First-principles data

MgZnO2 [R-3m], (11-20) surface, 6.0 Å film | GGA-PBEsol | conduction band minimum below the vacuum level: 3.81 eV
Hf1 I2 P2 Zr1, two-dimensional crystal | HSE06@PBE (remark: doubtful: the step to a band edge, which was taken from another method's bands, may not hold here) | conduction band minimum below the vacuum level: 3.90 eV
LiAlO2 (lithium aluminium oxide) [P41212], (001)-oriented surface, 6.3 Å film | HSE06@PBE | conduction band minimum below the vacuum level: 2.18 eV
phenacite-type trigermanium tetranitride, (0001)-oriented surface, 4.6 Å film | HSE06@PBE | conduction band minimum below the vacuum level: 5.37 eV
C1 Li1 [Immm], (100)-oriented surface, 10.9 Å film | LAK | conduction band minimum below the vacuum level: 2.48 eV
Sb4 Se3 Te3 [P-1], (110)-oriented surface, 14.0 Å film | r2SCAN+rVV10 | conduction band minimum below the vacuum level: 4.50 eV
Ga1 In1 S2 [Pmn21], (100)-oriented surface, 5.7 Å film | HSE06@PBE | conduction band minimum below the vacuum level: 4.57 eV
Hf1 O4 Sn1 [C2/m], (110)-oriented surface, 11.3 Å film | HSE06@PBE | conduction band minimum below the vacuum level: 4.54 eV
Mg5 O6 Zn1 [C2/m], (100)-oriented surface, 6.3 Å film | GGA-PBEsol | conduction band minimum below the vacuum level: 2.05 eV
hexagonal trisodium antimonide, (0001)-oriented surface, 14.3 Å film | r²SCAN | conduction band minimum below the vacuum level: 1.86 eV [measured: Na3Sb (hexagonal, P63/mmc): electron affinity 2.5 eV (n-type)]
MgCdZn2O4 [P3m1], (11-20) surface, 8.4 Å film | HSE | conduction band minimum below the vacuum level: 4.09 eV
O4 Sn3 Zn1 [Pmm2], two-dimensional crystal, 1 layer | PBE+D3(BJ) (remark: doubtful) | conduction band minimum below the vacuum level: 2.36 eV
BaGeF6 (barium fluorogermanate) [R-3m], (11-20)-oriented surface, 11.2 Å film | GGA-PBE | conduction band minimum below the vacuum level: 3.46 eV
rutile TiO2 [P42/mnm], (100) surface, 4.6 Å film | r²SCAN | conduction band minimum below the vacuum level: 4.69 eV [measured: TiO2 (rutile, P42/mnm): electron affinity 3.9 eV (approximate)]
α-germanium(II) telluride, (11-20)-oriented surface, 6.2 Å film | GGA-PBE | conduction band minimum below the vacuum level: 4.21 eV [measured: GeTe (R3m): electron affinity 4.2 eV (2e+20 carriers per cm³, from Al-Al2O3-GeTe junction, tunnelling)]
C1 S1 Si1 Zn1 [R3m], (11-20)-oriented surface, 9.9 Å film | HSE06@PBE | conduction band minimum below the vacuum level: 3.61 eV
O3 Pb1 Sn2 [Pmmn], two-dimensional crystal, 2 layers | rev-vdW-DF2 | conduction band minimum below the vacuum level: 3.19 eV
InSe (indium(II) selenide) [R3m], two-dimensional crystal, 3 layers | DFT-LDA | conduction band minimum below the vacuum level: 4.90 eV [measured: InSe (layered, R3m): electron affinity 4.45 eV (few layers)]
As2Se3 [C2/m], sheet, 1 layer | PBE+D3(BJ) | conduction band minimum below the vacuum level: 4.33 eV
Br2 Cu1 Li1 [Pmn21], (100)-oriented surface, 4.0 Å film | HSEsol | conduction band minimum below the vacuum level: 2.43 eV
Ge2 N4 Si1 [P21/m], (010)-oriented surface, 4.5 Å film | HSE06@PBE | conduction band minimum below the vacuum level: 5.08 eV
Bi3SbS2Te4 [Cm], (010) surface, 4.2 Å film | PBE+D4 | conduction band minimum below the vacuum level: 3.50 eV
Al1 Ga2 N3 [P3m1], (11-20)-oriented surface, 7.9 Å film | PBE0@PBE | conduction band minimum below the vacuum level: 3.19 eV
Al2 N1 P1 [P-4m2], (100)-oriented surface, 8.9 Å film | GGA-PBE | conduction band minimum below the vacuum level: 4.11 eV